Ga6AlAs7 in I-4m2; HSE06; theoretical widest gap in the density of states around E$_F$ 1.451 eV; theoretical energy gap between occupied and unoccupied states 1.451 eV
Hf$_4$ZrSe$_6$Te$_4$ in #156, Sb$_{Te}$ (site 2 of 4), 1 of 12 replaced; HSE06+D3(BJ) (remark: doubtful: it includes the strain energy of another functional's geometry); ΔE$_{sub}$ 1.73 eV
CaMgIn(10-10) in #189, d$_{slab}$ = 6.9 Å; r2SCAN; avg. NN distance r$_{NN}$ 3.021 angstrom; film thickness t from the outermost nuclear positions 5.387 angstrom; minimum nearest-neighbour distance 2.926 angstrom
AgAuAl2O4 in P-6m2, (11-20) surface, 7.2 Å film; vdW-DF-C09 (remark: doubtful: it includes the strain energy of another functional's geometry); surface energy 1.85 J/m²
AgAuLiPO$_4$ in #82; MACE-MPA-0 (machine-learned potential); formation energy per atom -1.48 eV/atom
Cd3HgSeS3 in Amm2; HSE06; formation energy per atom -0.62 eV/atom
SrCaTi$_2$O$_6$ in #121; HSE06; atomic volume 11.5 A^3/atom
Nb$_3$CN$_2$ in #155, neutral N$_{C}$, supercell size: 48 atoms; PBEsol; density of states N(E) averaged over approximately E$_F$ ± 0.4 eV 0.348 states/eV per atom
MgZn$_6$S$_7$ in #160, neutral V$_{Zn}$ (site 3 of 6), supercell size: 42 atoms; r2SCAN+rVV10 (remark: doubtful: the moment doesn't fit the electron count, so bands are partly filled on this k-mesh); net spin magnetization integrated over the cell 1.748 Bohr magnetons; maximum local spin moment 0.267 Bohr magnetons
Ti$_4$VIr$_3$(100) in #139, d$_{slab}$ = 6.5 Å; HSE06; theoretical band gap E$_g$ 0.00 eV
rock-salt SnSe(110), d$_{slab}$ = 6.3 Å; PBEsol; avg. NN distance r$_{NN}$ 2.891 angstrom; film thickness t from the outermost nuclear positions 3.983 angstrom; minimum nearest-neighbour distance 2.887 angstrom
Nb$_8$CN$_3$ in #164, neutral V$_{N}$ (site 1 of 2), supercell size: 48 atoms; HSE12s; density of states N(E) averaged over approximately E$_F$ ± 0.4 eV 0.427 states/eV per atom
TaNbN in #164; rev-vdW-DF2; density of states N(E) averaged over approximately E$_F$ ± 0.4 eV 0.438 states/eV per atom
FePt$_2$Ga in #139; HSE06 (remark: doubtful: the cells may be in different spin or electronic states, so their differences needn't come from the stated change); spin polarization near the Fermi level -16.94 %; maximum local spin moment 3.351 Bohr magnetons
Ga2PAs in Pmc21, neutral Ga vacancy (site 3 of 4), 32-atom cell, from the pure elements; PBEsol; formation energy E$_f$ 3.28 eV
SrP2 in P21/c, (001) surface, 5.9 Å film; PBEsol; avg. NN distance r$_{NN}$ 2.424 angstrom; film thickness t from the outermost nuclear positions 5.635 angstrom; minimum nearest-neighbour distance 2.118 angstrom
Ti$_2$W in #11; r2SCAN; theoretical band gap E$_g$ 0.00 eV
La$_2$Y$_2$Ge$_2$O in #139; r2SCAN+D3(BJ)-ATM; density of states N(E) averaged over approximately E$_F$ ± 0.2 eV 0.954 states/eV per atom
BaY$_2$NiO$_5$ in #71; HSE06 (remark: not the ground state); cell parameter a 3.763 angstrom; lattice parameter b 5.747 angstrom; unit-cell parameter c 11.32 angstrom; density 6.159 g cm⁻³; avg. NN distance r$_{NN}$ 2.206 angstrom; minimum nearest-neighbour distance 1.881 angstrom; vs measured: a = 3.76, b = 5.762, c = 11.339 Å (diffraction, on the paper's own axes)
BaLaSi$_2$(100) in #63, d$_{slab}$ = 4.6 Å; r2SCAN; theoretical band gap E$_g$ 0.00 eV
AlB2-type MgB$_2$(10-11), d$_{slab}$ = 12.7 Å; HSE06; density of states N(E) averaged over approximately E$_F$ ± 0.2 eV 0.170 states/eV per atom
W2TiMoSe8 in Pmm2, neutral Se vacancy (next to 2 Ti and 1 W), 24-atom cell, from the pure elements; HSE06 (remark: doubtful: it includes the strain energy of another functional's geometry); formation energy E$_f$ 1.86 eV
CsClF(110) in #139, d$_{slab}$ = 12.0 Å; PBEsol; surface energy 0.10 J/m²
BeP$_2$ in #92; r2SCAN; atomic volume 16.4 A^3/atom